We ran DFT (PBEsol) on tetragonal GaHg2CuSe4 (I-4) and found that its volume per atom is 24.9 Å³/atom.

When cubic Zn3CuTe4 (P-43m) (biaxial ε∥ = -1%, (110) plane) is calculated with DFT (LDA), the volume per atom is 26.2 Å³/atom.

We ran MACE-MPA-0 (machine-learned potential) on rhombohedral Sc3AlO6 (R3) and found that its volume per atom is 11.1 Å³/atom.

We ran DFT (PBEsol) on hexagonal In3Ir2Sc3 (P-62m) and found that its volume per atom is 19.3 Å³/atom.

When tetragonal Rh3RuMo2Si2 (I4mm) (uniaxially strained by -2.4% along [110]) is calculated with DFT (PBEsol), the volume per atom is 13.2 Å³/atom.

We ran MACE-MPA-0 (machine-learned potential) on ScAgSSe (R-3m) and found that its volume per atom is 21.5 Å³/atom.

When monoclinic TiTaGe2 (P2/m) is calculated with r2SCAN+SOC, the volume per atom is 16.3 Å³/atom.

We ran hybrid DFT (HSE06) on Mg3PtAl3Ge2 (P-62m) and found that its volume per atom is 17.6 Å³/atom.

We ran DFT (PBEsol) on tetragonal MnCuCaGe2 (I-4m2) and found that its volume per atom is 17.2 Å³/atom.

We ran MACE-MPA-0 (machine-learned potential) on tetragonal AgLi3Pd2Y6 (I4mm) and found that its volume per atom is 23.9 Å³/atom.

When hexagonal AcNaSbH (P-6m2) is calculated with SevenNet-l3i5+D3(BJ) (machine-learned potential), the volume per atom is 22.5 Å³/atom.

When ScSnIO6 (P312) (+1.2% biaxial strain in the (0001) plane) is calculated with DFT (PBEsol), the volume per atom is 14.2 Å³/atom.

We ran DFT (LDA) on rhombohedral ZnSiN2 (R-3m) and found that its volume per atom is 8.4 Å³/atom.

We ran PET-OMAD-S (machine-learned potential) on tetragonal PdO (P42/mmc) and found that its volume per atom is 12.3 Å³/atom. As measured, it has a volume of 12.23 Å³/atom (diffraction).

When trigonal AlSiP (P3m1) (biaxial ε∥ = -3%, (0001) plane) is calculated with rSCAN, the volume per atom is 19.5 Å³/atom.

We ran Stillinger-Weber (force field) on CdHgTe2 (P-4m2) (3 + 3 superlattice) and found that its volume per atom is 33.8 Å³/atom.

We ran DFT (PBEsol) on tetragonal Ag8Mo (I4/mmm) and found that its volume per atom is 16.7 Å³/atom.

We ran SevenNet-0 (machine-learned potential) on tetragonal V2Ba2Se2OF2 (I4/mmm) (uniaxially strained by +0.75% along [100]) (remark: not the ground state) and found that its volume per atom is 20.6 Å³/atom.

We ran MACE-MPA-0 (machine-learned potential) on tetragonal VBa2O4 (I4/mmm) (biaxial ε∥ = +3%, (100) plane) and found that its volume per atom is 16.3 Å³/atom.

We ran hybrid DFT (HSE06) on trigonal In4NPAs2 (P3m1) (biaxial ε∥ = -1.5%, (10-10) plane) and found that its volume per atom is 23.9 Å³/atom.

When orthorhombic CoFe3B2 (Fmm2) is calculated with DFT (PBEsol), the volume per atom is 8.5 Å³/atom.

We ran HISS on monoclinic RhMo (P2/m) and found that its volume per atom is 14.1 Å³/atom.

We ran MACE-MPA-0 (machine-learned potential) on orthorhombic IrTi (Cmmm) (biaxial ε∥ = -0.75%, (001) plane) and found that its volume per atom is 14.8 Å³/atom. Measurements on unstrained IrTi (P4/mmm) find a volume of 14.74 Å³/atom (diffraction).

We ran DFT (r2SCAN) on cubic Zn6Ru (Fm-3m) and found that its volume per atom is 14.9 Å³/atom.